Computed values

CdHgMgS<sub>3</sub> [#156] was studied in DFT-PBEsol (remark: doubtful), where its static relative permittivity equals 11.8.
Within DFT-PBEsol, Al<sub>2</sub>GaIn<sub>2</sub>P<sub>5</sub> [#160] (uniaxial strain ε = +2.4% along [1-100]) (remark: doubtful) is found to have a static relative permittivity of 12.5.
GeMgN<sub>2</sub> [#160] was studied in DFT-r2SCAN (remark: doubtful), where its static relative permittivity equals 10.2.
Within DFT-PBE, K4GeCS6 [P-62m] is found to have a static relative permittivity of 7.0.
Within PBE+D3(BJ), CdH<sub>2</sub>O<sub>2</sub> [#164] (uniaxial strain ε = -1.5% along [0001]) is found to have a static relative permittivity of 8.1.
Within DFT-PBEsol, AlCuO<sub>6</sub>Ti<sub>2</sub> [#146] (biaxially strained by -2.25% in the (0001) plane) (remark: doubtful) is found to have a static relative permittivity of 26.1.
Within DFT-PBEsol, TiO2 [Pnma] is found to have a static relative permittivity of 13.1. As measured, TiO2 (rutile, P42/mnm) has a static permittivity of 100 (298 K).
Within DFT-PBE, antifluorite Li<sub>2</sub>Se is found to have a static relative permittivity of 8.2.
S<sub>2</sub>Se<sub>4</sub>Sn<sub>3</sub> [#146] was studied in PBE+D3(BJ) (remark: doubtful), where its static relative permittivity equals 19.6.
Within DFT-PBE, Zn3CdF8 [Pm-3m] is found to have a static relative permittivity of 16.9.
C<sub>3</sub>Si [#115] (biaxially strained by +4.5% in the (001) plane) was studied in DFT (LDA), where its static relative permittivity equals 8.7.
Hf3ZrO8 [Amm2] (+1% uniaxial strain along [001]) was studied in DFT-PBEsol, where its static relative permittivity equals 66.8.
CdMg<sub>2</sub>Te<sub>4</sub>Zn [#6] was studied in DFT-PBEsol (remark: doubtful), where its static relative permittivity equals 9.9.
Ba<sub>2</sub>CsI<sub>2</sub>P [#187] (same cell size and shape as CsBa<sub>2</sub>PBr<sub>2</sub>) was studied in DFT (LDA) (remark: doubtful: differences from other cells or methods may come from unequal k-meshes, smearings or other settings), where its static relative permittivity equals 9.7.
Within DFT-r2SCAN, scheelite-type GeO<sub>4</sub>Th is found to have a static relative permittivity of 18.8.
Within DFT-PBEsol, YAP (AlO<sub>3</sub>Y) is found to have a static relative permittivity of 17.1. Experiment gives it a static permittivity of 16 (300 K, at 10 GHz).
Within DFT-PBEsol, AlN<sub>2</sub>Sc [#156] (same cell size and shape as ScGaN<sub>2</sub>) is found to have a static relative permittivity of 12.2.
wurtzite AlN was studied in DFT-r2SCAN, where its static relative permittivity equals 8.2. Experimentally, it has a static permittivity of 8.5 (hexagonal).
O<sub>4</sub>TiZr [#7] was studied in DFT-PBE, where its static relative permittivity equals 29.0. In the lab, O4TiZr (phase not stated) shows a static permittivity of 39.9 (ceramic, furnace-cooled (low) form).
wurtzite MgTe (pressure: 6 GPa) was studied in DFT-PBE, where its static relative permittivity equals 7.3. Experiment gives MgTe (β, wurtzite, P63mc) at ambient pressure a static permittivity of 6.1.
Mg5Zn2O7 [C2/m] was studied in DFT-r2SCAN, where its static relative permittivity equals 12.7.
Within DFT (LDA), Ge3Si3N8 [Imm2] (+3% biaxial strain in the (001) plane) is found to have a static relative permittivity of 15.2.
Within DFT-PBEsol, cubic AlAs is found to have a static relative permittivity of 11.5. In experiments on it, the static permittivity is 10.06 (300 K, derived from the measured refractive index).
Within DFT-PBEsol, BaO<sub>6</sub>SnTi<sub>2</sub> [#44] is found to have a static relative permittivity of 115.6.
Within DFT-PBEsol, wurtzite BN is found to have a static relative permittivity of 6.8. Experiment gives BN (phase not stated) a static permittivity of 7.1 (298 K, from infrared measurement).
Within DFT-PBEsol, CdMgS<sub>2</sub> [#156] is found to have a static relative permittivity of 8.0.
Within DFT-PBEsol, zircon-type O<sub>4</sub>PSc [#141] (uniaxial strain ε = -1.5% along [110]) is found to have a static relative permittivity of 11.4.
Within DFT-PBEsol, Al<sub>2</sub>N<sub>3</sub>Sc [#156] (biaxially strained by +1% in the (0001) plane) is found to have a static relative permittivity of 10.6.
Within DFT-PBEsol, InN<sub>2</sub>Sc [#156] is found to have a static relative permittivity of 13.1.
CdK<sub>4</sub>P<sub>2</sub> [#166] (uniaxial strain ε = +3% along [0001]) was studied in DFT (LDA) (remark: doubtful), where its static relative permittivity equals 8.4.
Within DFT-PBE, zinc-blende SeZn [#216] (biaxially strained by -1.5% in the (001) plane) (remark: doubtful) is found to have a static relative permittivity of 10.6. Measurements on unstrained SeZn (zincblende, F-43m) find a static permittivity of 9.2.
MgO<sub>2</sub>Zn [#166] (uniaxial strain ε = -0.8% along [1-100]) was studied in DFT-PBEsol, where its static relative permittivity equals 16.0.